Computed values

* tetragonal CsMgAs in P4/nmm: GGA-PBE atomic volume 32.3 A^3/atom
* orthorhombic Ag2BiTeI3 in Amm2: r²SCAN+D4 E_f -0.33 eV/atom
* ReO3-type CaHfF6: r²SCAN0 net magnetic moment μ 0.00 μ_B/atom
* orthorhombic GdYF6 in Pmc21: r²SCAN theoretical density 6.10 g/cm³, decomposition energy (negative if stable) 2 meV/atom, crystal binding energy relative to isolated atoms 6.12 eV/atom
* triclinic MgBe2BP2O8(PO4) in P1: HSE net magnetic moment μ 0.00 μ_B/atom
* tetragonal La3W2N7 in I4/mmm: r²SCAN E_f -1.26 eV/atom
* tetragonal Ba2BeSi2O7 in P-421m: r²SCAN calculated smallest valence-to-conduction band separation at the same k-point 5.48 eV
* KNaThF6 in P-3: GGA-PBE E_f -3.58 eV/atom
* LuBiF6 in P-6: HSE calculated E_gap 6.83 eV
* monoclinic AgCoP2Se6 in C2/c: r²SCAN+rVV10 E_f -0.21 eV/atom
* trigonal Pt3Te4 in P-3m1: r²SCAN+rVV10 atomic volume 24.7 A^3/atom; vs experiment: Pt3Te4 (R-3m): volume = 23.21 Å³/atom (diffraction)
* LiSbF6 in R-3: GGA-PBE atomic volume 14.7 A^3/atom
* hexagonal Zr6FeAl2 in P-62m: r²SCAN largest atom-resolved magnetic moment 1.42 Bohr magnetons, saturation magnetization 0.00 T, magnitude of the spin polarization at the Fermi level 0.0 %, energetic preference for ferromagnetism over the lowest-lying alternative ordering -14 meV per magnetic atom
* TlHg2SbTe4 in R-3m: r²SCAN+rVV10 atomic volume 34.4 A^3/atom
* rhombohedral NaMoN2 in R3m: r²SCAN E_f -0.46 eV/atom
* LiY2SbO6 in P21/c: GGA-PBE net magnetic moment μ 0.00 μ_B/atom
* Sc2MgGe2 in P4/mbm: r²SCAN shear modulus G 67.4 GPa, Young's modulus of elasticity 160 GPa
* NaMnCrF6 in P-31c: GGA-PBE E_f -2.58 eV/atom
* tetragonal Na2PtH4 in I4/mmm: a fit to the RPA's screening (on r²SCAN's bands) reciprocal screening length 1.17 Å⁻¹
* trigonal PdGeTeO6 in P312: HSE calculated smallest valence-to-conduction band separation at the same k-point 3.45 eV
* orthorhombic ScRh2B2 in Fddd: r²SCAN E_f -0.64 eV/atom
* tetragonal KIF4 in I4/mcm: HSE calculated E_gap 4.50 eV
* orthorhombic Ca2CdSb2 in Cmc21: HSE calculated smallest valence-to-conduction band separation at the same k-point 1.06 eV
* Ac2NiCoO6 in C2/m: r²SCAN+U atomic volume 12.0 A^3/atom